According to optB86b-vdW, rhombohedral cesium germanium trichloride (#160) has a volume of 30.7 Å³/atom.

According to MACE-MPA-0 (a learned potential that was trained on PBE), at its own relaxed structure and not DFT's, rock salt tantalum carbide has a volume of 11.2 Å³/atom. When it is measured, the volume is 11.04 Å³/atom (diffraction).

At the HSE06+D3 level, antifluorite magnesium plumbide shows a volume of 25.0 Å³/atom. Experiment gives it a volume of 26.38 Å³/atom (293 K, diffraction).

At the HSEsol level, tetragonal Na₂ZnGe₂Se₆ (#140) shows a volume of 25.6 Å³/atom. Experiment gives Na2ZnGe2Se6 (I4/mcm) a volume of 25.62 Å³/atom (293 K, diffraction).

At the optB88-vdW level, InGaO₃ II shows a volume of 11.9 Å³/atom. In experiments on it, the volume is 11.42 Å³/atom (diffraction).

According to PBE+D3, Mo (Im-3m) has a volume of 15.3 Å³/atom. Measurements on it find a volume of 15.58 Å³/atom (diffraction).

According to PBE, Er-211 (Er211) has a volume of 13.7 Å³/atom. Experiment gives it a volume of 13.40 Å³/atom (diffraction).

According to rev-vdW-DF2, monoclinic Ti₃O₅(OH)₂ (hydrogen trititanate) (#12) has a volume of 11.7 Å³/atom. When Ti3O5(OH)2 (C2/m) is measured, the volume is 11.31 Å³/atom (300 K, diffraction).